Calculated properties

A neutral vacant rubidium site (site 2 of 2) in rubidium lanthanum bismuth selenide (Rb$_{2}$LaBiSe$_{4}$) (space group P2/m) (periodic cell with 32 atoms) was studied in HSE, where its calculated largest energy gap near the Fermi level equals 2.212 eV and its calculated energy gap between occupied and unoccupied states equals 0.000 eV. Within r²SCAN, a neutral vacant molybdenum site in nickel molybdenum oxide (Ni$_{2}$Mo$_{3}$O$_{8}$) (space group P6$_{3}$mc) (periodic cell with 26 atoms) is found to have a calculated largest energy gap near the Fermi level of 0.372 eV and a calculated energy gap between occupied and unoccupied states of 0.372 eV. Experimentally, undoped Ni2Mo3O8 (polar hexagonal A2Mo3O8 (kamiokite type), P63mc) has a band gap of 1.7 eV (single crystal, optical transmittance). Within HSE06+D3(BJ), a phosphorus substitutional on selenium (next to 3 Pt) in Sn$_{3}$PtS$_{6}$Se$_{2}$ (space group P3m1) (substitution level 1/6) is found to have a calculated largest energy gap near the Fermi level of 0.417 eV, a calculated energy gap between occupied and unoccupied states of 0.417 eV, a total spin moment m$_{s}$ of the cell of 1 μB and a largest local magnetic moment (spin contribution) of 0.275 μB. A tin substitutional on scandium in strontium scandate (SrSc$_{2}$O$_{4}$) (space group Fd$\bar{3}$m) (substitution level 1/8) was studied in r²SCAN+rVV10, where its calculated largest energy gap near the Fermi level equals 2.819 eV and its calculated energy gap between occupied and unoccupied states equals 0.000 eV. Within HSE, Rb$_{3}$ErP$_{2}$O$_{8}$ (space group P$\bar{3}$m1) (remark: doubtful) is found to have a calculated largest energy gap near the Fermi level of 6.043 eV. MgHgSi$_{2}$P$_{4}$ (space group I$\bar{4}$) was studied in HSE, where its calculated largest energy gap near the Fermi level equals 2.205 eV and its calculated energy gap between occupied and unoccupied states equals 2.205 eV. ilmenite-type zinc metatitanate was studied in AM05, where its calculated largest energy gap near the Fermi level equals 3.099 eV and its calculated energy gap between occupied and unoccupied states equals 3.099 eV. As measured, it has a band gap of 3.1 eV. A neutral tin antisite on the hafnium site (site 3 of 3) in Hf$_{3}$SnSSe$_{7}$ (space group P3m1) (periodic cell with 36 atoms) was studied in DSH, where its calculated largest energy gap near the Fermi level equals 1.019 eV and its calculated energy gap between occupied and unoccupied states equals 1.019 eV. Within PBE0, Hg$_{3}$S$_{2}$Se (space group Cm) is found to have a calculated largest energy gap near the Fermi level of 1.033 eV and a calculated energy gap between occupied and unoccupied states of 1.033 eV. Within r²SCAN, lanthanum yttrium oxide (LaYO$_{3}$) (space group Imma) is found to have a calculated largest energy gap near the Fermi level of 4.345 eV and a calculated energy gap between occupied and unoccupied states of 4.345 eV. A neutral native selenium interstitial in Pb$_{3}$SSe$_{2}$ (space group C2/c) (periodic cell with 36 atoms) was studied in DD-r²SCANH, where its calculated largest energy gap near the Fermi level equals 0.723 eV and its calculated energy gap between occupied and unoccupied states equals 0.723 eV. Within RS-DDH, silver dichromate (Ag$_{2}$Cr$_{2}$O$_{7}$) (space group C2/m) is found to have a calculated largest energy gap near the Fermi level of 2.047 eV and a calculated energy gap between occupied and unoccupied states of 2.047 eV.